At the PET-OMAD-S (machine-learned potential) level, TiZrCN (P4/mmm, #123) shows a G_VRH of 159.6 GPa, an E_Hill of 390.3 GPa, a C11 of 462.4 GPa, a C12 of 179.2 GPa, a C13 of 88.59 GPa and a C33 of 477.2 GPa. In experiments on TiZrCN (alloy, Fm-3m), the Young's modulus is 430 GPa (sound velocity).

At the SevenNet-0 (machine-learned potential) level, FeSn₂ (Fddd, #70) shows a volume per atom of 18.7 Å^3/atom. As measured, FeSn2 (I4/mcm) has a volume of 18.97 Å³/atom (diffraction).

According to HSE06+D3(BJ), CH7Ga3O (P-1) has a calculated band gap of 3.69 eV.

At the r2SCAN+D4 level, C₄H₄GaI₃N₂ (P1̄, #2) (-2.4% biaxial strain in the (010) plane) shows a volume per atom of 18.9 Å^3/atom. Experiment gives unstrained C4H4GaI3N2 (P-1) a volume of 19.56 Å³/atom (123 K, diffraction).

According to PET-OMat-S (machine-learned potential), W₃Pt₂Ni (P4/mmm, #123) has a volume per atom of 14.9 Å^3/atom.

According to vdW-DF3-opt2, 2H-NbSe₂ (P6₃/mmc, #194) (remark: doubtful: a label or description may not fit the structure that was computed) has a volume per atom of 22.0 Å^3/atom. In the lab, it shows a volume of 21.44 Å³/atom (diffraction).

At the DFT-HSE06 level, UNiSn5 (P4/mmm) shows a D(E) averaged from about 0.2 eV below to about 0.2 eV above EF of 0.451 states/eV per atom, a spin polarization P close to the Fermi level of 10.23 % and a max. atomic spin moment ms of 2.521 μB.

At the rev-vdW-DF2 level, BaVI4 (P2/m) (spins parallel) shows a volume per atom of 39.9 Å^3/atom.

According to DFT-r2SCAN, Rh₇Ag (Fm3̄m, #225) (-2.4% biaxial strain in the (001) plane) has a D(E) averaged from about 0.2 eV below to about 0.2 eV above EF of 1.408 states/eV per atom, a strain-induced change in total energy of 18.93 meV per atom and an average in-plane normal stress (+ tensile, − compressive) of -9.274 GPa.

According to CHGNet 0.3.0 (machine-learned potential), CuAg₃V₄O₁₂ (Immm, #71) (-3% biaxial strain in the (001) plane) has a strain-induced change in total energy of 21.53 meV per atom and an average in-plane normal stress (+ tensile, − compressive) of -7.993 GPa.

According to DFT-HSE06, Sn2MgO3 (Pmn21) has a calculated minimum direct band gap of 2.103 eV, a directionally averaged hole effective mass (harmonic mean) of 0.521 mₑ and a median of the energy distribution of optical transitions of 4.809 eV.

At the PET-MAD-S 1.6 (machine-learned potential) level, MoNiAg2Al6 (Amm2) (-1% uniaxial strain along [100]) shows a strain-induced change in total energy of 0.798 meV per atom and a uniaxial stress (+ tensile, − compressive) of -1.753 GPa.

According to DFT-r2SCAN, YCoGa₅ (P4/mmm, #123) (on the lattice of UCoGa5) has a D(E) averaged from about 0.2 eV below to about 0.2 eV above EF of 0.246 states/eV per atom.

At the DFT-PBEsol level, PuNi₅ (P6/mmm, #191) (+0.5% biaxial strain in the (0001) plane) shows an average in-plane normal stress (+ tensile, − compressive) of 1.593 GPa.

According to DFT-PBEsol, cotunnite (PbCl₂) (Pnma, #62) (+2.25% shear strain between [010] and [100]) (remark: without LO-TO splitting) has a highest phonon wavenumber at q = 0 (without LO–TO splitting) of 220 cm^-1.

According to MACE-MPA-0 (machine-learned potential), Pb₃TaSn₂O₉ (P3̄m1, #164) has a volume per atom of 14.2 Å^3/atom.